We ran LDA on FeB-type TiSi (Pnma) and found that its lattice constant a is 6.408 Å, its lattice constant b is 3.594 Å, its lattice constant c is 4.929 Å, its density is 4.445 g/cm³, its mean distance to the nearest neighbour is 2.450 Å and its shortest distance between two atoms is 2.377 Å. In the lab, TiSi (Pnma) shows a = 6.55, b = 3.64, c = 4.99 Å (published cell of synthetic TiSi, on the paper's own axes) and a density of 4.24 g/cm³ (orthorhombic).

When a neutral O_i center in elemental silicon-I (pure-element reservoirs, 32-atom supercell) is calculated with WC (remark: doubtful: it includes the strain energy of another functional's geometry), the formation energy is -2.37 eV.

When an ultrathin sheet of WVS4 (C2/m) (1 layer thick) is calculated with PBE+D3(BJ), the density of states within about 0.2 eV of the Fermi level is 0.508 states/eV per atom.

When In3GaAs2Sb2 (Fmm2) is calculated with PET-MAD-S 1.6 (machine-learned potential), the volume is 30.0 Å³ per atom.

We ran RPBE+U on a Mg_Li center (site 1 of 2) in Li2TaNbO6 (R3) (1 of 8 replaced) (remark: doubtful) and found that its net spin moment of the cell is 0.000 μB and its largest spin moment on one atom is 0.000 μB.

We ran HSE06@PBE on the (100) surface of AlTaO4 (C2/m) (5.8 Å film) and found that its calculated band gap is 6.35 eV.

When the (10-10) surface of SnGe (P-3m1) (3.7 Å film, hydrogen-capped) is calculated with PBEsol, the distance between the film's outermost nuclei other than H is 1.267 Å and the shortest distance between two atoms other than H is 2.503 Å.

When the (010) surface of Ta2CSe (Imm2) (8.1 Å thick) is calculated with r2SCAN (remark: doubtful: it includes the strain energy of another functional's geometry), the surface energy is 2.19 J/m².

When Fe substituting for Co in Heusler MnCo2Si (Fm-3m) (25% Fe) is calculated with r2SCAN, the density of states within about 0.4 eV of the Fermi level is 0.395 states/eV per atom, the spin polarisation near the Fermi level is 87.46 %, the net spin moment of the cell is 9 μB and the largest spin moment on one atom is 2.833 μB.

When the (11-20) surface of CaGeSi (R3m) (7.8 Å film) is calculated with r2SCAN, the density of states within about 0.2 eV of the Fermi level is 0.320 states/eV per atom.

We ran PBE+D3(BJ) on a sheet of Sb2Te3 (R-3m) (3 layers) and found that its mean distance to the nearest neighbour is 3.030 Å, its height between the outermost atoms is 27.40 Å and its mean spacing of the layers is 10.02 Å.

We ran PBEsol on B1 lithium chloride and found that its electron effective mass is 0.46 electron masses.

When InGaSe2 (R3m) is calculated with LDA (remark: doubtful: it includes the strain energy of another functional's geometry), the formation energy is -0.47 eV per atom.

When L10 PdAu (P4/mmm) is calculated with LDA (remark: doubtful), the density of states within about 0.4 eV of the Fermi level is 0.688 states/eV per atom.

When a neutral V_C center in Nb3CN2 (Amm2) (periodic cell with 30 atoms) is calculated with r2SCAN, the density of states within about 0.4 eV of the Fermi level is 0.330 states/eV per atom.

We ran PBE on Cs2AgBi (Cmcm) and found that its hole mass (harmonic mean over directions) is 1.514 m_e.

When an ultrathin sheet of Sc4Sb4SeS5Te6 is calculated with PBEsol (remark: doubtful), the electron affinity is 4.76 eV.

We ran revPBE on a neutral Li_i center in Pb2SnTiO6 (P4mm) (pure-element reservoirs, 30-atom supercell) (remark: doubtful: it includes the strain energy of another functional's geometry) and found that its formation energy is 0.51 eV.

We ran WC on the (10-10) surface of wurtzite GaSb (P63mc) (14.9 Å film) and found that its calculated smallest direct gap is 0.499 eV. In experiments on GaSb (P63mc), the band gap is 0.84 eV (nanostructure, monochromated valence EELS onset).

We ran PBE on CoNiSi4 (C2/m) and found that its density of states within about 0.4 eV of the Fermi level is 0.205 states/eV per atom.

When BiSbSTe2 (R3m) is calculated with PBE+D3(BJ), the bulk modulus is 40 GPa.

When the (10-10) surface of RuNi (R-3m) (4.5 Å film) is calculated with r2SCAN, the density of states within about 0.2 eV of the Fermi level is 1.792 states/eV per atom.

We ran PBEsol on PrAg2Si2 (I4/mmm) and found that its magnetic moment is 0.43 μB per atom.

When Ta3AsP2 (Cm) is calculated with r2SCAN (remark: doubtful: it includes the strain energy of another functional's geometry), the formation energy is -0.88 eV per atom.

We ran PBE on a (11-20) film of Bi (about 12 Å thick, with In for the outermost Bi) and found that its density of states within about 0.2 eV of the Fermi level is 0.584 states/eV per atom.

We ran RPBE on a neutral Bi interstitial in pyrite-type PtBi2 (Pa-3) (24-atom cell) and found that its density of states within about 0.4 eV of the Fermi level is 0.415 states/eV per atom.

When In2Ga3AlSb6 (P3m1) is calculated with PBE, the lattice constant a is 4.498 Å and the lattice constant c is 22.06 Å.

When the (110) surface of LaSO (Cmce) (10.9 Å thick) is calculated with LDA, the electron affinity is 1.91 eV.

We ran PBE+D3 on the (110) surface of γ-CuBr (F-43m) (12.1 Å film) and found that its ionization energy is 5.21 eV.

When Ca substituting for Sr (next to 5 P and 1 Sn) in Sr4Sn2BiSbP4 (Fmm2) (1 in 8) is calculated with PBE+D3, the density of states within about 0.4 eV of the Fermi level is 0.304 states/eV per atom.

When a sheet of CrPS4 (C2/m) (1 layer) is calculated with LDA, the calculated band gap is 0.54 eV. In experiments on bulk CrPS4 (C2/m), the optical gap is 1.4 eV (optical absorption edge).

When Si substituting for Sb (3-fold site) in Sb2SSeI2 (Pmn21) (1 in 8) is calculated with PBE+D3(BJ), the calculated widest gap near the Fermi level is 0.459 eV and the calculated gap between filled and empty levels is 0.459 eV.